CuS (P4_2/mmc, tetragonal), pressurized to 10 GPa; PBE; change in volume: -10.60 %
MoCrSb4 (P2/m, monoclinic); PBEsol; volume: 22.5 Å³ per atom
MnHgSSe (R3m); LDA (remark: not the ground state); mean Fermi velocity: 2.475 10⁵ m/s; spin polarisation near the Fermi level: -33.04 %; largest spin moment on one atom: 4.036 μB
BiAlO3 (R3m, rhombohedral), (0001) biaxial strain, ε_∥ = +3%, ε_⊥ = 0; PBE0@PBE; theoretical band gap: 4.79 eV
Ga5P2As2Sb (Cm, monoclinic), +1% (001) biaxial strain; PBEsol; hole mass (harmonic mean over directions): 0.093 m_e; energy relative to the unstrained cell: 1.704 meV/atom; mean in-plane stress, positive in tension: 1.299 GPa
Se (P3_121, trigonal), (0001) biaxial strain, ε_∥ = +2%, ε_⊥ = 0; PBE+D3(BJ); lowest optical phonon at the zone centre (negative if imaginary): 117.6 cm⁻¹
ZnN4H8Br2 (C2/m, monoclinic), -1% (001) biaxial strain; HSE06@PBE; theoretical smallest direct gap: 5.864 eV
Sc2O3 (R3m, rhombohedral); PBE; volume: 12.5 Å³ per atom [experiment: Sc2O3 (Ia-3): volume = 11.89 Å³/atom (296 K, diffraction)]